First-principles data

crystal, symmetry, functional, result, measured
NiFeCrO₄, "Imma, orthorhombic", DFT-PBE, largest atomic moment 3.30 μB; magnetisation 0.00 T; lead of parallel spins over the best other order -108 meV per magnetic atom, "NiFeCrO4 (Fd-3m): saturation moment per atom = 0.11 μB (per formula unit, saturation at 0 K, magnetization)"
Pd₂HgTe, "Fm3̄m, cubic", r²SCAN+rVV10, volume 18.6 Å³ per atom, -
Tl₂SnSb₂Te₆, "P3̄, trigonal", r²SCAN+rVV10, shear modulus 10 GPa; Young's modulus 27 GPa, -
C3HS5Br, P1, hybrid DFT (HSE06), theoretical band gap 1.84 eV, -
AgS₂, "Pa3̄, cubic", DFT-PBE, formation energy -0.01 eV per atom, -
LuRhAl, Pnma, DFT (r2SCAN), net magnetic moment 0.00 μB per atom, -
Na₂HfSe₃, "C2/m, monoclinic", hybrid DFT (HSE06), formation energy -1.47 eV per atom, -
ordered Sn₀.₅Ge₀.₅Se, "R3̄m, rhombohedral", DFT-PBE, volume 25.2 Å³ per atom, -
Hg₂TeI₂, "Cc, monoclinic", hybrid DFT (HSE06), theoretical band gap 2.00 eV, -
VReF6, R-3, r²SCAN+U, largest atomic moment 2.21 μB; magnetisation 0.00 T; lead of parallel spins over the best other order -65 meV per magnetic atom, -
Li₅OsO₆, "C2/m, monoclinic", DFT (r2SCAN), energy to give off O2 4.04 eV per molecule; mass that the first step gives off as O2 8.5 %, -
PbHfO3, R3c, DFT-PBE, net magnetic moment 0.00 μB per atom, -
RbYS2, R-3m, hybrid DFT (HSE06), formation energy -2.06 eV per atom, -
Ca2CuZn2P3, P63/mmc, DD-RSH-CAM with spin-orbit coupling, theoretical band gap 0.93 eV, -
anti-K2NiF4-type Ca₄Sb₂O, -, r²SCAN+rVV10, volume 25.2 Å³ per atom, volume = 25.53 Å³/atom (diffraction)
KCr₅O₂N₄, "P3̄m1, trigonal", DFT (r2SCAN), density 5.42 g/cm³; energy above competing phases 13 meV/atom; cohesive energy 4.87 eV/atom, -
ZnS2O7, P21, DFT-PBE, net magnetic moment 0.00 μB per atom, -
BF₃, "P4₁2₁2, tetragonal", hybrid DFT (HSE06), theoretical band gap 10.87 eV, -
LuPt₂Sn, "P6₃/mmc, hexagonal", DFT (r2SCAN), volume 19.5 Å³ per atom, -
MnNiPt, "Pnma, orthorhombic", DFT-PBE, theoretical band gap 0.00 eV, -
L21 Ni₂ZrGa, -, DFT (r2SCAN), formation energy -0.54 eV per atom, -
Mn₄Si, "Immm, orthorhombic", DFT (r2SCAN), volume 13.3 Å³ per atom, -
KBiFe₂O₅, "P3, trigonal", r²SCAN+U, density 5.23 g/cm³; energy above competing phases 79 meV/atom, -
Y2ScPt3, Immm, DFT (r2SCAN), volume 20.5 Å³ per atom, -